How well do first-principles methods describe Mo2NCl7 (P-1)?

Volume: calculated: r2SCAN+U+rVV10 25.72 Å³/atom | experiment: 25.16 Å³/atom (diffraction)